First-principles data

Compound; Space group; System; Method; Remark; Result; expt.
SrCaO2; R-3m; -1% biaxial strain in the (0001) plane; PBEsol; -; mean atomic volume 15.0 Å3/atom; -
C8H21NO4Se; P-1; -; vdW-DF; -; calculated bandgap energy 3.94 eV; -
PdAu2Zn5; I4/mmm; P = 12 GPa; OFR2; -; mean density of states in a window of roughly ±0.2 eV centred on EF 0.209 states/eV per atom; -
Cr2AgS4; Fd-3m; spins up-up-down-down; LDA; -; "largest single-site spin moment (m_max) 2.271 Bohr magnetons; ΔE relative to the FM-initialised state 95.23 meV per Cr atom"; -
Ag3Mn3VS8; R-3m; +1.5% (0001) biaxial strain, out-of-plane dimension fixed; r2SCAN; -; "mean density of states in a window of roughly ±0.4 eV centred on EF 0.326 states/eV per atom; spin polarization around the Fermi energy 98.61 %; largest single-site spin moment (m_max) 3.748 Bohr magnetons"; -
UBi2O6; P-3m1; (0001) plane strained biaxially by +3%; r2SCAN+D4; -; "hole eff. mass (directional harmonic avg.) 1.727 m_0; energy relative to the unstrained structure 18.54 meV atom⁻¹; average in-plane normal stress (+ tensile, − compressive) 6.912 GPa"; -
copper; -; -; LDA; -; mean atomic volume 11.0 Å3/atom; volume = 11.81 Å³/atom (diffraction)
ScSCl; R3m; -; HSE06+D3; -; "second-order elastic constant C33 17.29 GPa; second-order elastic constant C44 3.40 GPa; ν (Hill average) 0.329"; -
Cd3Hg2ZnSe6; P3m1; on the lattice of Cd3Hg2ZnS6; TASK; -; calculated lowest direct band-gap energy E_dir 1.172 eV; -
ZrTa3Pt2Ge4; Cm; +0.5% [001] uniaxial strain; HSE12+SOC; -; calculated bandgap energy 0.00 eV; -
stannous bromide; P-3m1; with the lattice vectors of GeBr2; DD-RSH-CAM; -; calculated lowest direct band-gap energy E_dir 2.612 eV; unstrained SnBr2 (Pnma): band gap = 3.4 eV (powder, 300 K, diffuse reflectance)
Sr2InBi5; I4/mmm; -; PET-OMat-S (machine-learned potential); without LO-TO splitting; highest phonon wavenumber at q = 0 (without LO–TO splitting) 115 cm-1; -
TlYbF3; Pm-3m; -; r2SCAN; -; electron effective mass m* 0.45 m_0; -
36H-silicon carbide; P3m1; +1.5% [0001] uniaxial strain; PET-OMAD-S (machine-learned potential); -; "energy relative to the unstrained structure 3.650 meV atom⁻¹; uniaxial stress σ (positive in tension) 7.436 GPa"; -
ordered Cd0.5Hg0.5Te0.75S0.25; P1; -; mBEEF; -; mean atomic volume 32.7 Å3/atom; -
HfPdAg; I4mm; -; HSE12s; -; calculated bandgap energy 0.00 eV; -